Calculated properties

* chalcopyrite CdGeP2, biaxial ε∥ = -0.5%, (001) plane: LDA volume 21.7 Å3/atom [experiment: unstrained CdGeP2 (I-42d): volume 22.15 Å³/atom (diffraction)]
* monoclinic Mg2Cd4Se3STe2 (No. 5): HSE (remark: without LO-TO splitting) highest Γ-point phonon frequency 306 cm^-1